First-principles data

formula, space group, system, functional, result, measured
Cu2 Ge1 Hg1 S3 Se1, Cm, -, HSE06 hybrid DFT, calculated smallest direct gap 1.068 eV; hole mass (harmonic mean over directions) 0.324 m_e, -
WSe2, P-6m2, +1.5% biaxial strain in the (0001) plane, HSE06+D3, "calculated smallest direct gap 1.856 eV; hole mass (harmonic mean over directions) 0.786 m_e; energy relative to the unstrained cell 6.807 meV/atom; mean in-plane stress, positive in tension 3.484 GPa", "WSe2 (2H (Bernal-stacked) bilayer, P63/mmc): hole mass = 0.38 m_e (few layers, 2 layers, scanning SET compressibility); unstrained WSe2 (P63/mmc): smallest direct gap = 1.62 eV (300 K, piezoreflectance)"